HSE06@PBE predicts that BaMgTe2O7 (space group Ama2) (-1.5% uniaxial strain along [100]) has a calculated smallest valence-to-conduction band gap at the same k-point of 3.866 eV.

rev-vdW-DF2 predicts that Cd1 Pb1 S1 Se1 (space group #160) (under biaxial strain of -2% in the (10-10) plane) has a calculated smallest valence-to-conduction band gap at the same k-point of 0.782 eV.

GW (G₀W₀@PBEsol) gives ordered Mg0.5Zn0.5O (space group #187) (-0.8% strain applied along the [0001] axis) a calculated smallest valence-to-conduction band gap at the same k-point of 3.833 eV. As measured, Mg0.5Zn0.5O (alloy, P63mc) has a band gap of 4.5 eV (film).

PBEsol+D3(BJ) predicts that Mg6ZnS7 (space group R-3m) has a calculated smallest valence-to-conduction band gap at the same k-point of 2.219 eV.